Calculated properties

alpha-Ta2C (biaxially strained by -1.5% in the (10-10) plane) was studied in r2SCAN meta-GGA, where its volume equals 13.6 Å3/atom. When unstrained Ta2C (P-3m1) is measured, the volume is 13.77 Å³/atom (293 K, diffraction).
Within PET-OMAD-S+D3(BJ) (machine-learned potential), rhombohedral S [R-3] (at 0.5 GPa) (remark: without LO-TO splitting) is found to have a highest-frequency Γ mode without LO–TO splitting of 445 cm⁻¹. In the lab, S (R-3) at ambient pressure shows a highest zone-centre phonon of 471 cm⁻¹ (183 K, Raman).
Within GGA-PBEsol, MgNi4Ga3 [R-3m] (at 4 GPa) is found to have a volume of 11.9 Å3/atom.
Within mBEEF, Cd4PbTe5 [No. 166] (P = 4.5 GPa) is found to have a computed E_gap of 0.00 eV.
Within SevenNet-0 (machine-learned potential), Ag2CaSiS4 [No. 31] (biaxially strained by -1.5% in the (001) plane) is found to have a volume of 23.6 Å3/atom.
TaIrNi2 [No. 123] was studied in SevenNet-l3i5 (machine-learned potential), where its Hill shear modulus equals 66.67 GPa, its E_Hill equals 184.0 GPa, its elastic constant C11 equals 354.7 GPa, its elastic constant C12 equals 250.9 GPa, its elastic constant C13 equals 204.3 GPa and its elastic constant C33 equals 295.0 GPa.
Hf2Ti2Mn3Ir [Pmmm] (+1.6% biaxial strain in the (100) plane) was studied in GGA-PBEsol, where its volume equals 14.8 Å3/atom.
Fe5CoNi6 [Cmmm] was studied in GGA-PBEsol, where its volume equals 10.7 Å3/atom.
Te2O2SeS [Pm] (+2% biaxial strain in the (001) plane) was studied in TASK, where its effective mass of electrons equals 0.31 m0.
MnIrO4 [Pmc21] was studied in MS-B86bl (remark: doubtful), where its near-Fermi-level density of states (DOS, window half-width ≈ 0.4 eV) equals 0.434 states/eV per atom and its largest single-site spin moment (m_max) equals 2.986 Bohr magnetons.
Within PET-OMat-S (machine-learned potential), YbPd2 [No. 227] is found to have a formation energy per atom of -0.85 eV atom⁻¹.
Within evGW@r²SCAN, baddeleyite-type TiO2 [No. 14] is found to have a computed smallest valence-to-conduction band gap at the same k-point of 4.516 eV. When TiO2 (anatase, I41/amd) is measured, the smallest direct gap is 3.5 eV.